First-principles data

Compound, Symmetry, Case, Theory, Workfunction [eV], experiment
orthorhombic InSnBi(301) slab, "Pnma, No. 62", -, r²SCAN+rVV10, 4.1, -
orthorhombic SrRhBi2(001) slab, "Immm, No. 71", -, r²SCAN+rVV10, 2.7, -
orthorhombic LiDy2Ir2(101) slab, "Immm, No. 71", -, r2SCAN, 2.7, -
Ir3Si2, P-3m1, (11-20) surface, r2SCAN, 5.1, -
LiRhIn2, Fm-3m, (110) surface, PBEsol, 4.3, -
ThGe, Pnma, (210) surface, r2SCAN, 3.5, -
cubic TaTc(100) slab, "Pm-3m, No. 221", -, r2SCAN, 3.1, -
orthorhombic CeRu2B2(011) slab, "Fddd, No. 70", -, r2SCAN, 2.8, -
rhombohedral HgIn2Te(10-11) slab, "R-3m, No. 166", -, r²SCAN+rVV10, 4.1, -
trigonal Zr2TiC3(10-12) slab, "P-3m1, No. 164", -, r2SCAN, 4.2, -
monoclinic Ti3Nb2C4(20-3) slab, "C2/m, No. 12", -, r2SCAN, 3.9, -
trigonal La6Ir2Pt(10-11) slab, "P-31m, No. 162", -, PBEsol, 2.8, -
AlB2-type ThAl2(10-12) slab, -, -, LDA, 3.8, -
TiV3C, Pnma, (101) surface, r2SCAN, 3.7, -
trigonal YZr2N3(01-12) slab, "P-3m1, No. 164", -, r2SCAN, 1.8, -
Ti3AsN, Cmcm, (130) surface, PBEsol, 3.9, -
tetragonal Sc4Co3Ru(110) slab, "P4/mmm, No. 123", -, r2SCAN, 4.1, -
hexagonal titanium aluminium carbide 312 (Ti3AlC2), "P63/mmc, No. 194", (10-10) slab, PBEsol, 4.0, -
tetragonal Hf2Sn(101) slab, "I4/mcm, No. 140", -, r2SCAN, 3.6, -
tetragonal Ni5Rh4(101) slab, "I4/mmm, No. 139", -, r2SCAN, 4.7, -
orthorhombic Y2Zn5Si(150) slab, "Cmcm, No. 63", -, r²SCAN+rVV10, 4.1, -
orthorhombic Y2NbCo2(013) slab, "Immm, No. 71", -, r2SCAN, 3.6, -
orthorhombic Mg2RhIn5(021) slab, "Cmcm, No. 63", -, r2SCAN, 3.9, -
monoclinic Ti6BN3(10-3) slab, "P21/m, No. 11", -, r2SCAN, 3.9, -
tetragonal SrCu6Si2(001) slab, "P4/mmm, No. 123", -, r2SCAN, 2.0, -
tetragonal Ba2BiF2(101) slab, "I4/mmm, No. 139", -, r2SCAN, 3.2, -
Ba3N, P63/mcm, (21-30) surface, r²SCAN+rVV10, 2.6, -
monoclinic SrCa3Cu(10-1) slab, "P21/m, No. 11", -, r2SCAN, 2.7, -
tetragonal NaCaBi2(211) slab, "P4/mmm, No. 123", -, r2SCAN, 3.2, -
monoclinic MnNbSe5(101) slab, "P21/m, No. 11", -, r²SCAN+rVV10, 5.0, -
hcp Tm, P63/mmc, (0001) surface, r²SCAN+D4, 3.4, "Tm (P63/mmc): work function 3.1 eV (polycrystal, experimental value quoted from Rare Earth Metals and Alloys)"
cubic CaGdMg2(110) slab, "Fm-3m, No. 225", -, r²SCAN+rVV10, 3.4, -